* cubic Mn3Si (trimanganese silicide) [Fm-3m]: PBE+D3 (remark: in its own antiferromagnetic order) net spin moment 0.00 μ_B/atom
* thiospinel CuRh2S4: HSEsol net spin moment 0.10 μ_B/atom
* CdCl2-type cobalt chloride: vdW-DF-cx (remark: in its own antiferromagnetic order) net spin moment 0.00 μ_B/atom
* orthorhombic terbium manganite: BEEF-vdW (remark: in its own antiferromagnetic order; 4f moments left out) net spin moment 0.00 μ_B/atom
* L12 TaRh3 [Pm-3m]: OFR2 net spin moment 0.00 μ_B/atom
* tetragonal Zr2Ga [I4/mcm]: RPBE net spin moment 0.00 μ_B/atom
* rock salt europium telluride [Fm-3m]: r2SCAN0 (remark: in its own antiferromagnetic order) net spin moment 0.00 μ_B/atom
* spinel zinc ferrite: DFT (PBEsol) net spin moment 0.29 μ_B/atom
* rhombohedral Ba3Cr2O8 (barium chromate(V)) [R-3m]: DFT (PBE) net spin moment 0.15 μ_B/atom
* A15 V3Sn [Pm-3n]: vdW-DF2 net spin moment 0.00 μ_B/atom
* C14 TaMn2: vdW-DF-cx (remark: in its own antiferromagnetic order) net spin moment 0.00 μ_B/atom
* trigonal Ba3NiTa2O9 (barium nickel tantalate) [P-3m1]: revPBE+D3 (remark: in its own antiferromagnetic order) net spin moment 0.00 μ_B/atom
* EuPO4 [P21/c]: r2SCAN+D3 net spin moment 1.00 μ_B/atom
* trigonal EuCd2P2 [P-3m1]: HSEsol net spin moment 1.40 μ_B/atom [experiment: saturation moment per atom = 1.38 μB (trigonal CaAl2Si2-type, 1.8 K, magnetometry)]
* ε-FeSi [P213]: HSE06 hybrid DFT (remark: in its own antiferromagnetic order) net spin moment 0.00 μ_B/atom [experiment: FeSi (phase not stated): saturation moment per atom = 0.1 μB (5 K, disordered alloy, per Fe atom, magnetisation measurements)]
* monoclinic tungsten dioxide: r2SCANh net spin moment 0.00 μ_B/atom
* B2 CoAl [Pm-3m]: r2SCAN meta-GGA net spin moment 0.06 μ_B/atom
* tetragonal V5Ge3 [I4/mcm]: vdW-DF2 net spin moment 0.00 μ_B/atom
* TiOBr [Pmmn]: revPBE (remark: in its own antiferromagnetic order) net spin moment 0.00 μ_B/atom
* olivine lithium nickel phosphate: MS2 (remark: in its own antiferromagnetic order) net spin moment 0.00 μ_B/atom
* orthorhombic CsCeCdSe3 [Cmcm]: HSE06+D3 (remark: in its own antiferromagnetic order) net spin moment 0.00 μ_B/atom
* cubic HfMo2 [Fd-3m]: B3LYP net spin moment 0.00 μ_B/atom
* tetragonal YbPO4 (ytterbium phosphate) [I41/amd]: vdW-DF3-opt2 net spin moment 0.17 μ_B/atom
* C14 YOs2 [P63/mmc]: rev-vdW-DF2 net spin moment 0.00 μ_B/atom
* CuSO4 [Pnma]: BLYP (remark: in its own antiferromagnetic order) net spin moment 0.00 μ_B/atom
* C15 Laves phase CeIr2: r2SCAN meta-GGA net spin moment 0.14 μ_B/atom
* orthorhombic VAu2 [Cmcm]: PBE+D3 (remark: in its own antiferromagnetic order) net spin moment 0.00 μ_B/atom
* monoclinic K3Mo10O30 [C2/m]: revPBE+D3 net spin moment 0.00 μ_B/atom
* spinel zinc thiochromite: OFR2 (remark: in its own antiferromagnetic order) net spin moment 0.00 μ_B/atom [experiment: saturation moment per atom = 0.8571 μB (single crystal, in a saturating field, 1.5 K, pulsed-field magnetisation)]
* hexagonal chromium monohydride: AM05 net spin moment 0.00 μ_B/atom
* skutterudite CeRu4P12: BEEF-vdW net spin moment 0.00 μ_B/atom
* monoclinic CrP4 (chromium tetraphosphide) [C2/c]: r2SCAN+D3 (remark: in its own antiferromagnetic order) net spin moment 0.00 μ_B/atom